BiInNiPd3 (space group P3m1) was studied in DFT-PBEsol, where its volume equals 17 Å³/atom. ordered Mg0.5Zn0.5Se0.25Te0.75 (space group P-4m2) was studied in DFT-HSE06, where its calculated smallest direct gap equals 2.561 eV and its median energy of the optical transitions equals 5.892 eV. PuSn (space group Fm-3m) was studied in PBEsol+SOC (remark: not the ground state), where its net moment equals 2.3 μB/atom. ordered AuGaS1.5Se0.5 (space group R3m) (lattice parameters set to In2Ga2S3Se values) was studied in r2SCAN+D3(BJ), where its mean distance to the nearest neighbour equals 2.354 Å and its mean distance from the Au site to its 4 nearest neighbours equals 2.450 Å. Within PBEsol+SOC, BePbSe3Sn (space group I4mm) (remark: doubtful: it includes the strain energy of another functional's geometry) is found to have an energy of formation of -0.3 eV/atom. Experiment gives LaN (Fm-3m) a volume of 18.30 Å³/atom (diffraction). rock-salt lanthanum mononitride was studied in DFT-PBEsol, where its volume equals 18 Å³/atom. Within DFT-PBEsol, MgZn3O4 (space group Pm) (-0.75% uniaxial strain along [001]) (remark: doubtful) is found to have a static permittivity of 9. Within r2SCAN+D3(BJ), C4Cl3CoO4Pb (space group R3) is found to have a mean electron mass of 2.34 m_e. Ni4PtRuSi6 (space group Pmm2) was studied in SevenNet-l3i5 (machine-learned potential) (remark: doubtful: it relaxed to a cell whose proportions differ from the given one's by over 8%), where its energy of formation equals -0.5 eV/atom. Within DFT-r2SCAN, Cl6MnTi (space group R-3) is found to have an energy of formation of -1.7 eV/atom. Cr2NiSn3 (space group Cmmm) was studied in PET-OMat-S (machine-learned potential), where its lowest optical phonon at the zone centre (negative if imaginary) equals 63.61 cm⁻¹. Within WC, CoFeNiPt (space group P4mm) (remark: doubtful: it includes the strain energy of another functional's geometry) is found to have an energy of formation of 0.0 eV/atom.